Computed values

When cubic Sc2IrCo (space group Fm-3m) is calculated with PBEsol+SOC, the total magnetic moment per atom is 0.06 μB per atom.
When the (001) surface of LuVO3 (space group Pnma) (10.3 Å film) is calculated with WC, the total magnetic moment per atom is 0.40 μB per atom.
When the (001) face of orthorhombic Mn6FeCo5 (space group Immm) (17.8 Å thick) is calculated with vdW-DF-C09, the total magnetic moment per atom is 1.86 μB per atom.
When the (010) face of orthorhombic RuCo4Ni (space group Amm2) (5.0 Å thick) is calculated with DFT (PBEsol), the total magnetic moment per atom is 1.30 μB per atom.
When rhombohedral MgVN2 (space group R-3m) is calculated with SCAN+rVV10, the total magnetic moment per atom is 0.24 μB per atom.
We ran HISS on the (110) face of orthorhombic K2Pd2CoS4 (space group Fmmm) (7.9 Å thick) and found that its total magnetic moment per atom is 0.26 μB per atom.
When orthorhombic K2VCl3F (space group Immm) is calculated with r2SCAN meta-GGA (remark: not the ground state), the total magnetic moment per atom is 0.43 μB per atom.
We ran r2SCAN meta-GGA on the (100) face of tetragonal CaCo2Sn2 (space group I4/mmm) (8.3 Å thick) and found that its total magnetic moment per atom is 0.60 μB per atom.
We ran r2SCAN+D3(BJ) on a 2D sheet of monoclinic VPt4S3Se7 (space group Cm) (2 monolayers) and found that its total magnetic moment per atom is 0.07 μB per atom.
When the (110) face of tetragonal CoPt4Ni (space group P4/mmm) (7.7 Å thick) is calculated with r2SCAN+rVV10, the total magnetic moment per atom is 0.76 μB per atom.
We ran DFT (PBEsol) on a (110) film of NaBa2RuO6 (about 12 Å thick, with C for the outermost O) and found that its total magnetic moment per atom is 0.20 μB per atom.
When tetragonal Rh6CuNiAl4 (space group I4/mmm) is calculated with DFT (PBEsol), the total magnetic moment per atom is 0.12 μB per atom.
When the (110) face of cubic HfZrRuCo (space group F-43m) (9.0 Å thick) is calculated with EV93, the total magnetic moment per atom is 0.09 μB per atom.
We ran r2SCAN+rVV10 on the (001) face of monoclinic MgFeF4 (space group C2/c) (7.1 Å thick) and found that its total magnetic moment per atom is 0.67 μB per atom.
When the (110) face of tetragonal Pt4NiAg (space group P4/mmm) (3.9 Å thick) is calculated with DFT (PBEsol), the total magnetic moment per atom is 0.21 μB per atom.
When triclinic CoNi3Pt4 (space group P1) is calculated with HISS, the total magnetic moment per atom is 0.84 μB per atom.
We ran r2SCAN meta-GGA on scheelite-type DyVO4 and found that its total magnetic moment per atom is 0.83 μB per atom.
When orthorhombic FeB (space group Cmcm) is calculated with HISS, the total magnetic moment per atom is 1.47 μB per atom. When FeB (Pnma) is measured, the net moment is 0.55 μB/atom (from magnetic isotherms, on a polycrystal).
When tetragonal NdRhSi3 (space group I4mm) is calculated with mBEEF, the total magnetic moment per atom is 0.65 μB per atom.
We ran HSE06 hybrid DFT on orthorhombic TlNiO3 (space group Pnma) and found that its total magnetic moment per atom is 0.20 μB per atom.
We ran BEEF-vdW on the (11-20) face of hexagonal Mn4ZnGaC2 (space group P-6m2) (4.3 Å thick) and found that its total magnetic moment per atom is 1.15 μB per atom.
We ran HSE06 hybrid DFT on hexagonal MnSn (space group P6/mmm) and found that its total magnetic moment per atom is 1.80 μB per atom.
When monoclinic MnPdTe4 (space group P2/m) is calculated with r2SCAN meta-GGA, the total magnetic moment per atom is 0.50 μB per atom.
We ran DFT-LDA on a 2D sheet of trigonal FeNiTe (space group P-3m1) (2 monolayers) and found that its total magnetic moment per atom is 0.77 μB per atom.